First-principles data

[PBEsol] ZrO2 in the polar orthorhombic Pca2_1 phase, (001) film, -2% epitaxial strain (remark: not checked against measurements): unit-cell dimension a = 5.152 angstrom, b-axis lattice parameter = 4.950 angstrom, c = 5.141 angstrom
[r2SCAN] Li/Ti co-substituted AlN in the layered hexagonal phase, kept flat, with cation-site fractions of 4.17% and 8.33%, respectively, no applied stress, one SQS realization with cell contents Al42Ti4Li2N48 (remark: not checked against measurements): unit-cell dimension a = 3.317 angstrom, c = 4.146 angstrom
[RPBE] Ba2N [R-3m] (remark: without dispersion, so weakly bound layers or chains may lie too far apart): a_hex = 4.093 angstrom, lattice parameter c (hexagonal setting) = 23.110 angstrom
[LDA] B/Y co-substituted wurtzite AlN with cation-site fractions of 16.7% B and 16.7% Y, no applied stress, one SQS realization with cell contents Al32B8Y8N48 (remark: not checked against measurements): unit-cell dimension a = 3.195 angstrom, c = 4.827 angstrom
[LDA] layered hexagonal (held flat) AlN with Sc on 41.7% of the cation sites, with the dopants confined to every second basal plane, stress-free, Al28Sc20N48 cell: unit-cell dimension a = 3.453 angstrom, c = 4.258 angstrom
[LDA] rutile-type TiO2–ZrO2 superlattice with (001) interfaces, 1 and 1 cation planes in turn, stress-free, space group Cmc21, the ideal rutile cell's axes a ≤ b (remark: not checked against measurements): length of lattice vector a = 4.681 angstrom, unit cell parameter b = 4.681 angstrom, lattice constant c = 3.119 angstrom, V per formula unit = 34.16 Å3, largest deviation of α, β or γ from 90° = 1.4 degrees
[LDA] Zn/Hf co-substituted wurtzite Al0.67Sc0.33N with cation-site fractions of 2.08% Zn and 2.08% Hf, no applied stress, one SQS realization with cell contents Al30Sc16HfZnN48 (remark: not checked against measurements): unit-cell dimension a = 3.261 angstrom, c = 4.915 angstrom
[r2SCAN+rVV10] layered hexagonal (held flat) GaN with Er on 50% of the cation sites, stress-free, one quasi-random Ga24Er24N48 cell (remark: not checked against measurements): unit-cell dimension a = 3.644 angstrom, c = 4.788 angstrom
[PBEsol] Al-doped rutile TiO2 with 1 Al replacing Ti and 1 interstitial Li per 8 formula units, minimum-energy configuration among those examined, no residual stress, sp. gr. P1, rutile parent-cell axes (a ≤ b) (remark: not checked against measurements): length of lattice vector a = 4.579 angstrom, unit cell parameter b = 4.677 angstrom, lattice constant c = 2.917 angstrom, V per formula unit = 31.23 Å3, largest deviation of α, β or γ from 90° = 0.6 degrees
[r2SCAN+rVV10] w-Zn0.67Mg0.33O with 4.17% Hf and 4.17% compensating vacancies on the cation sublattice, no applied stress, one SQS realization with cell contents Zn28Mg16Hf2O48 (remark: not checked against measurements): unit-cell dimension a = 3.293 angstrom, c = 4.978 angstrom
[r2SCAN] NaCl-type yttrium antimonide (remark: without dispersion, so weakly bound layers or chains may lie too far apart): length of lattice vector a = 6.209 angstrom; vs lab value: a = 6.163 Å (rock salt, powder XRD refinement)
[r2SCAN+rVV10] AlN in the NaCl (B1) structure containing 12.5% calcium and 12.5% zirconium on the metal sites, no applied stress, one SQS realization with cell contents Al36Ca6Zr6N48 (remark: not checked against measurements): unit-cell dimension a = 4.251 angstrom
[r2SCAN] L12 scandium trialuminide: length of lattice vector a = 4.0866 angstrom; vs lab value: a = 4.1 Å (Cu3Au type)
[PBEsol] cubic SrMg [Pm-3m, #221]: length of lattice vector a = 4.130 angstrom
[PBEsol] Ruddlesden-Popper phase Sr2TiO4, (001) film clamped to the lattice of SrVO3, space group I4/mmm, the ideal Ruddlesden-Popper cell's axes a ≤ b (remark: not checked against measurements): length of lattice vector a = 3.811 angstrom, unit cell parameter b = 3.811 angstrom, lattice constant c = 12.634 angstrom, V per formula unit = 91.72 Å3, mean bridging-anion bond angle between neighbouring octahedra = 180.0 degrees
[r2SCAN+rVV10] GaN (wurtzite), Gd content 33.3% of cation sites, (0001) film, +3% biaxial strain, one Ga32Gd16N48 SQS (remark: not checked against measurements): unit-cell dimension a = 3.506 angstrom, c = 5.196 angstrom
[LDA] rutile TiO2 with 4 Ga_Ti and 2 V_O per 8-f.u. cell, minimum-energy configuration among those examined, no residual stress, sp. gr. P1, rutile parent-cell axes (a ≤ b) (remark: not checked against measurements; the rutile cell is probably only metastable): length of lattice vector a = 4.485 angstrom, unit cell parameter b = 4.560 angstrom, lattice constant c = 2.981 angstrom, V per formula unit = 30.48 Å3, largest deviation of α, β or γ from 90° = 0.7 degrees
[PBEsol] polar orthorhombic (Pca21) HfO2 with Gd on 6.25% of the cation sites, Ce on 3.12% of the cation sites and compensating vacancies on 1.56% of the O sites, stress-free, one quasi-random Hf29Gd2CeO63 cell (remark: not checked against measurements): unit-cell dimension a = 5.252 angstrom, b-axis lattice parameter = 5.050 angstrom, c = 5.087 angstrom
[LDA] perovskite-structured CaTiO3 with 1 vacancy on the Ca sublattice and 1 on the O sublattice per 8 f.u., most stable of the arrangements considered, mechanically free, symmetry Pm, pseudocubic a, b, c from shortest to longest (remark: not checked against measurements; functionals give different space groups): length of lattice vector a = 3.750 angstrom, unit cell parameter b = 3.772 angstrom, lattice constant c = 3.789 angstrom, V per formula unit = 53.59 Å3, mean bridging-anion bond angle between neighbouring octahedra = 154.0 degrees, largest deviation of α, β or γ from 90° = 1.2 degrees
[HSE06] Pca2₁ ZrO2 with Lu on 12.5% and Ta on 12.5% of the cation sites, no applied stress, one SQS realization with cell contents Zr24Lu4Ta4O64 (remark: not checked against measurements): unit-cell dimension a = 5.272 angstrom, b-axis lattice parameter = 5.060 angstrom, c = 5.090 angstrom
[r2SCAN+rVV10] layered hexagonal phase of AlN with a lutetium cation fraction of 16.7%, constrained to stay flat, +2% biaxial strain relative to the wurtzite phase's (0001) plane, one Al40Lu8N48 SQS cell (remark: not checked against measurements): unit-cell dimension a = 3.271 angstrom, c = 4.457 angstrom
[r2SCAN] polar orthorhombic (Pca21) HfO2 with Al on 3.12% of the cation sites and F on 1.56% of the anion sites, stress-free, one quasi-random Hf31AlO63F cell (remark: not checked against measurements): unit-cell dimension a = 5.254 angstrom, b-axis lattice parameter = 5.019 angstrom, c = 5.057 angstrom
[LDA] Ca/Ge co-substituted wurtzite GaN with cation-site fractions of 8.33% Ca and 8.33% Ge, no applied stress, one SQS realization with cell contents Ga40Ca4Ge4N48 (remark: not checked against measurements): unit-cell dimension a = 3.193 angstrom, c = 5.194 angstrom
[r2SCAN] L21 Ni2HfAl: length of lattice vector a = 6.042 angstrom; vs lab value: a = 6.08 Å
[PBEsol] sphalerite-type AlN with Yb occupying 4.17% of the cation sublattice, no applied stress, one SQS realization with cell contents Al46Yb2N48 (remark: not checked against measurements): unit-cell dimension a = 4.408 angstrom
[r2SCAN+rVV10] bulk fcc Pd, fully relaxed cell (remark: not checked against measurements): lattice constant a = 3.899 Å
[r2SCAN+rVV10] Er-doped rutile TiO2 with 1 Er replacing Ti and 1 interstitial H per 8 formula units, minimum-energy configuration among those examined, no residual stress, sp. gr. P1, rutile parent-cell axes (a ≤ b) (remark: not checked against measurements): length of lattice vector a = 4.619 angstrom, unit cell parameter b = 4.739 angstrom, lattice constant c = 3.021 angstrom, V per formula unit = 33.03 Å3, largest deviation of α, β or γ from 90° = 2.7 degrees
[LDA] layered hexagonal phase of Al0.75Sc0.25N with a boron cation fraction of 8.33%, constrained to stay flat, +2% biaxial strain relative to the wurtzite phase's (0001) plane, one Al32Sc12B4N48 SQS cell (remark: not checked against measurements): unit-cell dimension a = 3.250 angstrom, c = 4.380 angstrom
[r2SCAN] zinc-doped cubic rocksalt AlN (12.5% of cation sites) with a compensating nitrogen deficiency of 4.17% of the N sites, no applied stress, one SQS realization with cell contents Al42Zn6N46 (remark: not checked against measurements): unit-cell dimension a = 4.082 angstrom
[LDA] sphalerite-type AlN with Sc occupying 20.8% of the cation sublattice, no applied stress, one SQS realization with cell contents Al38Sc10N48: unit-cell dimension a = 4.438 angstrom
[r2SCAN] tetragonal Mg2Ga5 [I4/mmm, #139]: length of lattice vector a = 8.575 angstrom, lattice constant c = 7.059 angstrom; vs lab value: a = 8.627, c = 7.111 Å (Mg2Ga5 type, tI28)
[PBEsol] a (001) superlattice of perovskite SrTiO3 and BaZrO3, 2 and 2 cation planes in turn, stress-free, space group Pc, pseudocubic axes a ≤ b (remark: not checked against measurements): length of lattice vector a = 4.076 angstrom, unit cell parameter b = 4.076 angstrom, lattice constant c = 4.013 angstrom, V per formula unit = 66.67 Å3, mean bridging-anion bond angle between neighbouring octahedra = 166.1 degrees, largest deviation of α, β or γ from 90° = 0.3 degrees